Calculated properties

## Ge2N2O (#36), -3.6% biaxial strain in the (100) plane
DFT-PBEsol results
lattice constant a: 9.516 Å
lattice constant b: 5.587 Å
lattice constant c: 4.958 Å
density: 4.770 g/cm³
mean distance to the nearest neighbour: 1.799 Å
shortest distance from O to its first shell of neighbours: 1.781 Å
expt.: Ge2N2O (Cmc21): a = 9.312, b = 5.755, c = 5.105 Å (time-of-flight neutron diffraction, on the paper's own axes)

## Co2PtCu4 (#160)
DFT-PBEsol results
lattice constant a: 2.578 Å
lattice constant c: 43.26 Å
density: 11.35 g/cm³
mean distance to the nearest neighbour: 2.508 Å
shortest distance from Co to its first shell of neighbours: 2.488 Å
longest distance from Co to its first shell of neighbours: 2.607 Å

## CsK2V8O17 (#8)
PBE+U results
lattice constant a: 16.02 Å
lattice constant b: 3.936 Å
lattice constant c: 11.98 Å
β of the conventional cell: 95.70 °

## CuInSe2 (#43)
DFT-PBE results
lattice constant a: 8.304 Å
lattice constant b: 8.306 Å
lattice constant c: 11.80 Å
density: 5.489 g/cm³
mean distance to the nearest neighbour: 2.500 Å
expt.: CuInSe2 (chalcopyrite, I-42d): density 5.65 g/cm³

## ordered Si0.5Ge0.25Sn0.25 (#156), +1.5% uniaxial strain along [0001]
DFT-r2SCAN results
lattice constant a: 4.063 Å
lattice constant c: 13.66 Å
density: 4.208 g/cm³
mean distance to the nearest neighbour: 2.482 Å
shortest distance from Ge to its first shell of neighbours: 2.467 Å
longest distance from Ge to its first shell of neighbours: 2.569 Å

## Gd10CoSn3 (#194)
PBE+U results
lattice constant a: 10.09 Å
lattice constant c: 9.386 Å

## Nb7Ni6B8 (#175)
DFT-PBE results
lattice constant a: 8.943 Å
lattice constant c: 3.327 Å

## Nb6AsP5 (#44), +1.6% uniaxial strain along [010]
DFT-PBEsol results
lattice constant a: 3.324 Å
lattice constant b: 10.16 Å
lattice constant c: 11.29 Å
density: 6.856 g/cm³
mean distance to the nearest neighbour: 2.521 Å
shortest distance from Nb to its first shell of neighbours: 2.490 Å

## InBi (P4/nmm)
DFT-PBEsol results
lattice constant a: 4.897 Å
lattice constant c: 4.871 Å
density: 9.206 g/cm³
mean distance to the nearest neighbour: 3.131 Å
shortest distance from Bi to another atom: 3.131 Å
expt.: a = 5 Å (tetragonal PbO (B10) type, X-ray diffraction)

## YScIn2N4 (#166)
DFT-r2SCAN results
lattice constant a: 3.339 Å
lattice constant c: 31.78 Å
density: 6.810 g/cm³
mean distance to the nearest neighbour: 2.327 Å
shortest distance from In to its first shell of neighbours: 2.348 Å
longest distance from In to its first shell of neighbours: 2.353 Å

## ordered TiSnS2.5Te1.5 (#6)
PBE+D3(BJ) results
lattice constant a: 6.489 Å
lattice constant b: 3.623 Å
lattice constant c: 12.12 Å
density: 5.107 g/cm³
mean distance to the nearest neighbour: 2.555 Å
β of the conventional cell: 90.22 °

## BaS (#194), +0.8% uniaxial strain along [1-100]
DFT-PBEsol results
lattice constant a: 4.398 Å
lattice constant c: 7.673 Å
density: 4.402 g/cm³
mean distance to the nearest neighbour: 3.175 Å
shortest distance from S to its first shell of neighbours: 3.175 Å
longest distance from S to its first shell of neighbours: 3.180 Å
expt.: unstrained BaS (Fm-3m): density 4.33 g/cm³ (x-ray)